Simulation summary

orthorhombic ruthenium niobium oxide (RuNbO4) in Cmmm, biaxial ε∥ = +2%, (001) plane
functional: DFT-r2SCAN
net magnetization: 0.2 μ_B/atom

monoclinic cadmium zinc telluride (CdZnTe2) in Cm, biaxial ε∥ = +3%, (001) plane
functional: PBEsol+D3(BJ)
calculated smallest valence-to-conduction band gap at the same k-point: 0.646 eV

triclinic MnSb2F12 in P-1
functional: DFT (LDA)
highest spin moment of any atom: 4.420 μB

rhombohedral cadmium chloride (CdCl2) in R-3m, -1% strain applied along the [11-20] axis
functional: PBE+D3(BJ)
mean atomic volume: 25 Å³ per atom
experiment: unstrained CdCl2 (R-3m): volume 24.94 Å³/atom (diffraction)

trigonal Ge2Ga2Te5 in P-3m1, biaxial ε∥ = +2.4%, (0001) plane
functional: DFT (LDA)
calculated Eg: 0.0 eV

tetragonal Hf2Rh3Zn3 intermetallic in P4mm, biaxial ε∥ = +1%, (001) plane
functional: DFT-PBE
(001) out-of-plane strain: -1.399 %

monoclinic lead tin titanium oxide (Pb3SnTi2O9) in Cm
functional: DFT-PBE
remark: doubtful: it includes the strain energy of another functional's geometry
E_form: -1.9 eV atom⁻¹

BaCaHf2O6 in P4/mmm
functional: DFT-PBEsol
mean atomic volume: 14 Å³ per atom

orthorhombic silver copper oxide (AgCuO4) in Amm2
functional: DFT-PBE
DOS near EF (about ±0.2 eV): 0.796 states/eV per atom

rhombohedral cadmium zinc tin oxide (CdZnSn2O6) in R3, biaxial ε∥ = +3%, (10-10) plane
functional: MACE-MPA-0+D3(BJ) (machine-learned potential)
mean atomic volume: 13 Å³ per atom

monoclinic lithium vanadium sulfide (LiVS2) in C2/m
functional: PET-OMat-S (machine-learned potential)
mean atomic volume: 15 Å³ per atom
experiment: LiVS2 (P-3m1): volume 15.19 Å³/atom (diffraction)

trigonal gallium aluminum nitride (GaAl5N6) in P3m1
functional: PET-OMat-S (machine-learned potential)
mean atomic volume: 11 Å³ per atom

tetragonal lead aluminum zirconium oxide (PbAl2ZrO6) in P4/mmm
functional: HSE06@PBE
calculated smallest valence-to-conduction band gap at the same k-point: 4.079 eV

SnReS2Se2 in P3m1, +1.5% biaxial strain in the (0001) plane, other dimensions held
functional: PBE+D3(BJ)
DOS near EF (about ±0.2 eV): 0.407 states/eV per atom
total energy per atom referenced to zero strain: 5.487 meV/atom
direction-averaged in-plane stress σip (positive for tension): 2.996 GPa

MgZn4S5 in R3m, +3% biaxial strain in the (0001) plane, other dimensions held
functional: PBE+D4
hole conductivity effective mass (directional harmonic mean): 0.456 m_e

tetragonal TaNbCo6 intermetallic in P4/mmm, +1.5% strain applied along the [001] axis
functional: SevenNet-0 (machine-learned potential)
mean atomic volume: 12 Å³ per atom

tetragonal MnFe2Ni3 intermetallic in P4/mmm
functional: DFT-PBEsol
mean atomic volume: 11 Å³ per atom

rhombohedral rhenium copper chloride (ReCu2Cl6) in R-3
functional: rSCAN
remark: not the ground state
net magnetization: 0.3 μ_B/atom

Ga2TeSe in P3m1, -0.8% biaxial strain in the (0001) plane
functional: DFT (LDA)
total energy per atom referenced to zero strain: 1.185 meV/atom
direction-averaged in-plane stress σip (positive for tension): -0.857 GPa

monoclinic magnesium cadmium zinc oxide (Mg2CdZn3O6) in Cm, ε_biax = +1% in the (001) plane, all other strains zero
functional: DFT-PBEsol
effective mass of electrons: 0.18 m_e

rock-salt LaSe in Fm-3m
functional: AM05
DOS near EF (about ±0.2 eV): 0.614 states/eV per atom
avg. Fermi velocity vF: 6.635 10⁵ m/s

tetragonal europium indium silicide (EuIn2Si2) in P4mm, -2.4% strain applied along the [001] axis
functional: DFT-PBEsol
net magnetization: 1.4 μ_B/atom

Si8Ge7C in F-43m, +1% biaxial strain in the (001) plane
functional: GFN1-xTB (tight binding)
DOS near EF (about ±0.4 eV): 0.178 states/eV per atom
total energy per atom referenced to zero strain: 1.530 meV/atom
direction-averaged in-plane stress σip (positive for tension): 1.151 GPa

trigonal WGe2SiO8 in P3
functional: SevenNet-0 (machine-learned potential)
remark: without LO-TO splitting
highest optical phonon frequency at Γ: 1018 1/cm

RbKBrI in P4/mmm, +3.6% biaxial strain in the (001) plane
functional: PET-OMAD-S (machine-learned potential)
total energy per atom referenced to zero strain: 9.446 meV/atom
direction-averaged in-plane stress σip (positive for tension): 0.897 GPa

rock-salt BaSe in Fm-3m, pressure: 1.5 GPa
functional: PBE+D3(BJ)
hole conductivity effective mass (directional harmonic mean): 0.450 m_e

cubic Li2MgPb intermetallic in Fm-3m, keeping the Li2CdPb lattice
functional: DFT-PBEsol
DOS near EF (about ±0.2 eV): 0.245 states/eV per atom
avg. Fermi velocity vF: 8.555 10⁵ m/s

tetragonal TiCo2Ni intermetallic in P4/mmm, biaxial ε∥ = -0.8%, (100) plane
functional: DFT-r2SCAN
remark: doubtful
calculated Eg: 0.0 eV

clausthalite (PbSe), starting from the halite prototype
functional: LDA (VWN)
calculated smallest valence-to-conduction band gap at the same k-point: 0.215 eV
experiment: smallest direct gap 0.29 eV (rocksalt, 300 K)

monoclinic SiGe in Cm, biaxial ε∥ = -2%, (010) plane
functional: GLLB-SC
calculated Eg: 0.5 eV
experiment: Si0.5Ge0.5 (alloy, amorphous): optical gap 1.45 eV (film, hydrogenated a-Si,Ge:H, about 50 at.% Ge, glow discharge, Tauc plot)

monoclinic SnGeSSe3 in Pm, biaxial ε∥ = +0.8%, (001) plane
functional: PET-MAD-S 1.6+D3(BJ) (machine-learned potential)
mean atomic volume: 24 Å³ per atom

B2 LiCl
functional: r²SCAN+D3(BJ)
mean atomic volume: 17 Å³ per atom
experiment: LiCl (Fm-3m): volume 17.00 Å³/atom (diffraction)